Crystal	Case	experiment	Theory	Calculated electronic band gap [eV]
B1 YbTe	lattice parameters and atomic positions from r2SCAN+rVV10	band gap = 1.7 eV (lower end of a quoted experimental range)	HSE06 with spin-orbit coupling	0.61